AlAuV4C2 (P-6m2) was studied in AM05, where its calculated electronic band gap equals 0.0 eV.

Bi2ScTe4 (R-3m) was studied in BEEF-vdW, where its calculated electronic band gap equals 0.0 eV.

Within DD-RSH-CAM, Al2SSe2 (Cc) (+1% uniaxial deformation along [001], cell otherwise fixed) is found to have a calculated electronic band gap of 4.1 eV.

ordered MgSe0.125Te0.875 (Pmm2) (ε_[010] = +4.5%, uniaxial) was studied in DFT-PBEsol, where its calculated electronic band gap equals 2.0 eV.

Within HISS, GaB2NSb2 (P3m1) is found to have a calculated electronic band gap of 0.0 eV.

BiInAg4 (F-43m) was studied in DFT (LDA), where its calculated electronic band gap equals 0.0 eV.

Within DFT-HSE06, germanium dioxide (P21/c) is found to have a calculated electronic band gap of 5.4 eV. As measured, GeO2 (rutile, P42/mnm) has a band gap of 4.6 eV (single crystal, spectroscopic ellipsometry).

Pb5SnTe6 (C2/m) was studied in LC-ωPBE, where its calculated electronic band gap equals 4.6 eV.